{"formula": "Gd2CuO4", "sg": "I4/mmm", "xc": "GGA-PBEsol", "net magnetization [μ_B/atom]": 2.0}
{"formula": "orthorhombic CrB", "case": "+2% strain applied along the [010] axis", "xc": "LDA", "volume per atom [Å³/atom]": 8, "measured": "unstrained CrB (Cmcm): volume 8.55 Å³/atom (diffraction)"}